Simulation summary

La<sub>3</sub>MnGaSe<sub>7</sub> (#173), Cl-for-Se substitution (site 2 of 3), 1 of 28 replaced by DFT-PBEsol (remark: not the ground state) -> energy of substitution -0.48 eV
chalcopyrite MgGeP<sub>2</sub>, Cl-for-P substitution, 1 of 16 replaced by DFT-HSE06 -> calculated largest eigenvalue gap in the neighborhood of the Fermi level 1.107 eV, calculated energy separation between the highest filled and lowest empty states 1.107 eV [experiment: undoped MgGeP2 (sphalerite, F-43m): band gap = 2.0 eV]
HfZrCS (R3m), (11-20) surface, 6.7 Å film by DFT-r2SCAN -> average nearest-neighbour interatomic distance 2.263 angstrom, height difference between the highest and lowest nuclei in the film 5.520 angstrom, minimum interatomic distance 2.129 angstrom
MgZn<sub>5</sub>STe<sub>3</sub>Se<sub>2</sub> (#6) by SevenNet-l3i5+D3(BJ) (machine-learned potential) -> V/N 25.4 Å3/atom
RuPt<sub>5</sub>Pd<sub>4</sub> (#123) by DFT-PBEsol -> bulk modulus B<sub>0</sub> 258 GPa
ZrNbO<sub>4</sub>F (#17), S-for-O substitution (next to 1 Nb), 1 of 16 replaced by DFT-r2SCAN -> unit-cell edge length a 4.270 angstrom, unit-cell edge length b 6.204 angstrom, unit-cell edge length c 7.258 angstrom, average distance from the impurity site to its closest neighbour 2.179 angstrom, volumetric strain based on volume per atom 3.015 %
Ti2PtPd (Cmmm) by BEEF-vdW -> N(E) within ~0.4 eV of E<sub>F</sub> 1.134 states/eV per atom
CaZn<sub>4</sub>Al<sub>2</sub> (#139), neutral Zn vacancy, 28-atom supercell, referenced to the pure elements by SevenNet-0 (machine-learned potential) -> defect formation energy 0.38 eV
LaAu2In2 (I4/mmm), (100) surface, 4.4 Å film by vdW-DF2 -> calculated VBM–CBM gap 0.00 eV
ErNi₂Ge₂ (I4/mmm) by LDA+U -> net magnetization 0.60 μB/atom
alpha-TeVO4 (P21/c), (001) surface, 12.1 Å film by DFT-HSE06 -> net magnetization 0.17 μB/atom
Zr<sub>2</sub>N<sub>2</sub>Se (#194), (10-11) facet, thickness t = 9.2 Å by DFT-HSE06 -> calculated smallest direct gap 1.891 eV
Pt<sub>4</sub>NiAg (#123), (110) facet, thickness t = 5.8 Å by DFT-PBEsol -> work function 5.41 eV
Co<sub>3</sub>Rh<sub>2</sub>PtNi<sub>2</sub> (#8) by DFT-r2SCAN -> V/N 12.3 Å3/atom
Na2SiTeO6 (R3), Ta substituting for Te, 1 in 4 by DFT-HSE06 -> calculated largest eigenvalue gap in the neighborhood of the Fermi level 4.432 eV, calculated energy separation between the highest filled and lowest empty states 0.833 eV, total spin magnetic moment of the cell 1 μB, largest local magnetic moment (spin contribution) 0.159 μB
hexagonal YGaO3 (P63cm), Hf substituting for Ga, 1 in 6 by DFT-r2SCAN -> unit-cell edge length a 6.113 angstrom, unit-cell edge length c 11.77 angstrom, average distance from the impurity site to the 5 nearest atoms 2.031 angstrom, volumetric strain based on volume per atom 3.282 %
AgCu<sub>6</sub>In (#187), neutral C at an interstitial site, 24-atom supercell by r2SCAN+rVV10 -> N(E) within ~0.4 eV of E<sub>F</sub> 0.262 states/eV per atom
Zr<sub>2</sub>Ir<sub>3</sub>PtSi<sub>4</sub> (#115), neutral Ir vacancy (5-fold site), 40-atom supercell by r2SCAN+rVV10 -> N(E) within ~0.4 eV of E<sub>F</sub> 0.350 states/eV per atom
Lu<sub>2</sub>Te<sub>3</sub> (#70), (001) facet, thickness t = 12.6 Å by DFT-HSE06 -> electron affinity χ 3.64 eV
Cu3PSe4 (Pmn21), C substituting for Se (site 2 of 3), 1 in 16 by DFT-PBEsol -> energy of substitution 2.41 eV
V<sub>12</sub>Pt<sub>3</sub>As (#47), neutral Pt-on-vanadium antisite (site 2 of 5), 32-atom supercell by DFT-PBEsol -> N(E) within ~0.4 eV of E<sub>F</sub> 1.051 states/eV per atom
NaBa<sub>3</sub>RuO<sub>6</sub> (#167) by DFT-r2SCAN (remark: not the ground state) -> unit-cell edge length a 10.14 angstrom, unit-cell edge length c 11.87 angstrom [experiment: a = 10.107, c = 11.872 Å (diffraction)]
CaPdCd (Pnma) by DFT-r2SCAN -> V/N 22.3 Å3/atom
AgBiW<sub>2</sub>O<sub>8</sub> (#12), neutral W vacancy (4-fold site), 24-atom supercell, referenced to the pure elements by DFT-HSE06 (remark: doubtful: it includes the strain energy of another functional's geometry) -> defect formation energy 15.60 eV
BaPd<sub>2</sub>Bi<sub>3</sub> (#166), neutral N at an interstitial site, 24-atom supercell by HISS -> N(E) within ~0.4 eV of E<sub>F</sub> 0.308 states/eV per atom
WMoRu<sub>5</sub>Co (#38), neutral W-on-Mo antisite, 32-atom supercell by DFT-r2SCAN -> N(E) within ~0.4 eV of E<sub>F</sub> 0.870 states/eV per atom
CaCl₄Mn, freestanding sheet by DFT-r2SCAN -> unit-cell edge length a 3.882 angstrom, unit-cell edge length b 6.736 angstrom, distance between the outermost atomic planes 2.835 angstrom
Pt<sub>2</sub>Pd<sub>7</sub> (#189), (10-10) facet, thickness t = 13.1 Å by r2SCAN+SOC -> N(E) within ~0.2 eV of E<sub>F</sub> 1.805 states/eV per atom
Ca<sub>2</sub>AgCu<sub>2</sub> (#15), (010) facet, thickness t = 11.1 Å by DFT-HSE06 -> work function 3.09 eV
Au<sub>2</sub>Cu<sub>8</sub>Si, (100)-oriented film, ~13 Å thick, indexed on the ordered crystal's axes, outermost Au replaced by Pt by DFT-HSE06 -> calculated VBM–CBM gap 0.00 eV
BeCdZn<sub>2</sub>S<sub>4</sub> (#8), Cl-for-S substitution (site 1 of 8), 1 of 16 replaced by DFT-PBEsol (remark: doubtful: the moment doesn't fit the electron count, so bands are partly filled on this k-mesh) -> calculated largest eigenvalue gap in the neighborhood of the Fermi level 1.114 eV, calculated energy separation between the highest filled and lowest empty states 0.000 eV
Zn<sub>4</sub>S<sub>3</sub>Te (#115), neutral O at an interstitial site, 32-atom supercell, referenced to the pure elements by DFT-HSE06 (remark: doubtful: it includes the strain energy of another functional's geometry) -> defect formation energy -0.03 eV